Calculated properties

wurtzite GaAs (P63mc); PET-OMat-S (machine-learned potential); mean atomic volume 23.8 Å³/atom; vs expt.: GaAs (F-43m): volume = 22.59 Å³/atom (diffraction)
ScAgOS (I-4m2); SevenNet-l3i5 (machine-learned potential); mean atomic volume 16.2 Å³/atom
rhombohedral Ba2SrWO6 (No. 148), +0.5% uniaxial strain along [0001]; PBEsol; mean atomic volume 15.6 Å³/atom
orthorhombic Zr4CN3 (No. 65), -0.75% biaxial strain in the (001) plane; MACE-MPA-0 (machine-learned potential); mean atomic volume 12.3 Å³/atom
B1 MgO; LDA; mean atomic volume 9.2 Å³/atom; vs expt.: volume = 9.34 Å³/atom (300 K, diffraction)
tetragonal ZrWN (No. 129); PBEsol; mean atomic volume 14.2 Å³/atom
Ti2S3Te (P3m1), -2% biaxial strain in the (0001) plane; PBE+D3(BJ); mean atomic volume 19.3 Å³/atom
cubic Nd3Mn4Ga4 (No. 217); PBE; mean atomic volume 20.3 Å³/atom
orthorhombic WGeSi (No. 63); PBEsol; mean atomic volume 14.2 Å³/atom
PbFCl-type ZrOS, -2% uniaxial strain along [110]; PBE; mean atomic volume 13.8 Å³/atom; vs expt.: unstrained ZrOS (P213): volume = 15.40 Å³/atom (diffraction)
trigonal MgCdSTe (No. 156), +3% biaxial strain in the (0001) plane; PBE+D3(BJ); mean atomic volume 29.8 Å³/atom
SnGe (I-4m2); GFN1-xTB (tight binding); mean atomic volume 20.0 Å³/atom
orthorhombic LiInOTe (No. 25), -1.5% biaxial strain in the (001) plane; PBE; mean atomic volume 22.0 Å³/atom
monoclinic Pt6NiB3 (No. 8); PBE; mean atomic volume 12.6 Å³/atom
hexagonal close-packed Ta; PBEsol; mean atomic volume 18.1 Å³/atom; vs expt.: Ta (P-421m): volume = 18.44 Å³/atom (295 K, diffraction)
Heusler FeCo2In (Fm-3m); PET-OMat-S (machine-learned potential); mean atomic volume 13.3 Å³/atom; vs expt.: volume = 11.67 Å³/atom (diffraction)